DFT results

Q: What does HSE06@PBE give for Li₂TaNbS₆ [R3, no. 146]?
A: The calculated band gap is 1.8 eV.

Q: What does hybrid DFT (HSE06) give for Cu₂AlInSe₄ [I4̄, no. 82]?
A: The calculated band gap is 1.3 eV.

Q: What does HSE06@PBE give for the (001) facet of lithium aluminate (LiAlO₂) [P4₁2₁2, no. 92] (film 6.3 angstroms in thickness)?
A: The calculated band gap is 5.5 eV.

Task: estimate the TPSS result for Sc3BIn [R-3m].
Answer: calculated band gap 0.0 eV

Task: estimate the hybrid DFT (HSE06) result for ilmenite CdTiO3 [R-3].
Answer: calculated band gap 4.6 eV
In experiments on CdTiO3 (R-3), the band gap is 4.03 eV (film, 174.85 nm, UV-Vis transmission).

Q: What does HSE06@PBE give for GaAl5As6 [Pm]?
A: The calculated band gap is 2.1 eV.

Task: estimate the DFT (PBEsol) result for the (10-10) surface of VMoC2 [R-3m] (4.3 Å film).
Answer: calculated band gap 0.0 eV

Q: What does HSE06@PBE give for the (100) facet of t-hafnium oxide (film 8.8 angstroms in thickness)?
A: The calculated band gap is 4.9 eV.
Measurements on bulk HfO2 (P21/c) find a band gap of 5.9 eV.

Q: What does vdW-DF2 give for selenium monosulfide (SeS) [P4/mmm, no. 123]?
A: The calculated band gap is 0.0 eV.

Task: estimate the hybrid DFT (HSE06) result for a sheet of In2TeSe [R3m] (1 layer).
Answer: calculated band gap 1.9 eV

Q: What does HSEsol give for Ta₃NbO₁₀ [Pm, no. 6]?
A: The calculated band gap is 4.2 eV.

Q: What does revPBE give for a nanosheet of NiClI [R3m, no. 160] (1-layer-thick film)?
A: The calculated band gap is 0.2 eV.

Q: What does hybrid DFT (HSE06) give for a nanosheet of cadmium chloride (CdCl₂) [R3̄m, no. 166] (2-layer slab)?
A: The calculated band gap is 4.9 eV.
Experimentally, bulk CdCl2 (R-3m) has a band gap of 6.4 eV (single crystal, near-normal-incidence reflectance).

Q: What does DFT (PBE) give for the (110) facet of germanium (Ge) (H-terminated 14.3 Å slab)?
A: The calculated band gap is 0.4 eV.

Q: What does B3LYP give for SnGeTi₂O₈ [P3, no. 143]?
A: The calculated band gap is 5.6 eV.

Task: estimate the DFT (r2SCAN) result for Mg2BeB2O6 [Pnn2].
Answer: calculated band gap 6.6 eV

Q: What does WC give for K₂ClBr [P4/mmm, no. 123]?
A: The calculated band gap is 4.6 eV.

Task: estimate the r²SCAN+rVV10 result for Ge4SnSiN8 [Pm].
Answer: calculated band gap 2.2 eV

Q: What does DFT (PBE) give for the (112̄0) facet of InAl₄P₂As₃ [R3m, no. 160] (film 8.0 angstroms in thickness)?
A: The calculated band gap is 1.2 eV.

Q: What does DFT (r2SCAN) give for the (100) surface of BPS4 [I-4] (7.9 Å film)?
A: The calculated band gap is 2.3 eV.
As measured, bulk BPS4 (alloy, Ibam) has a band gap of 3.3 eV (UV-vis-NIR spectroscopy).

Task: estimate the AM05 result for zinc oxide (ZnO) [F4̄3m, no. 216].
Answer: calculated band gap 0.9 eV
Measurements on it find a band gap of 3.27 eV (zinc blende).

Q: What does DFT (PBE) give for the (100) surface of TaW [Cmmm] (4.9 Å film)?
A: The calculated band gap is 0.0 eV.

Task: estimate the DFT (r2SCAN) result for the (001) facet of AlW₂ [Fmmm, no. 69] (film 19.6 angstroms in thickness).
Answer: calculated band gap 0.0 eV

Task: estimate the DFT (r2SCAN) result for the (112̄0) facet of NiCu [P6̄m2, no. 187] (film 4.9 angstroms in thickness).
Answer: calculated band gap 0.0 eV

Q: What does DFT (r2SCAN) give for Ta₂TiC₃ [Immm, no. 71]?
A: The calculated band gap is 0.0 eV.

Q: What does DFT (LDA) give for Na₈Tl₂Cl₇FBr₂ [Pm, no. 6]?
A: The calculated band gap is 2.9 eV.

Task: estimate the HSE06+D3(BJ) result for a sheet of BiSbSe3 [R3m] (2 layers).
Answer: calculated band gap 0.7 eV

Task: estimate the hybrid DFT (HSE06) result for aluminum nitride (AlN) [F4̄3m, no. 216].
Answer: calculated band gap 4.5 eV
When it is measured, the band gap is 5.4 eV (zincblende, indirect).

Task: estimate the hybrid DFT (HSE06) result for Mg₂Zn₃CdSSe₅ [P3m1, no. 156].
Answer: calculated band gap 2.1 eV

Q: What does r²SCAN+rVV10 give for KInS₂ [R3̄m, no. 166]?
A: The calculated band gap is 2.5 eV.

Task: estimate the DFT (PBE) result for the (110) facet of CoNiCu [I4mm, no. 107] (film 8.7 angstroms in thickness).
Answer: calculated band gap 0.0 eV

Q: What does DFT (PBE) give for a (100)-oriented slab of Fe₂Co₄Ni (approximately 10 Å thick, indexed in the ordered unit cell, with Pt on the outermost Co sites)?
A: The calculated band gap is 0.0 eV.